[r2SCAN meta-GGA] defect chalcopyrite ZnGa2Te4: bulk modulus = 35 GPa; vs observed: ZnGa2Te4 (alloy, I-42m): bulk modulus 39.8 GPa (295 K, diamond-anvil X-ray diffraction to 12.1 GPa)
[Boltzmann equation in r²SCAN+U] Ca3Mo2O7 in Cc (remark: without scattering by spins): ratio of the lattice thermal conductivity in r2SCAN+U at 300 K in the best direction to that in the worst = 1.3, lattice thermal conductivity in r2SCAN+U at 300 K in the worst direction = 4.29 W/(m K), mean lattice thermal conductivity at 300 K by the Boltzmann equation in r2SCAN+U = 4.97 W/(m K)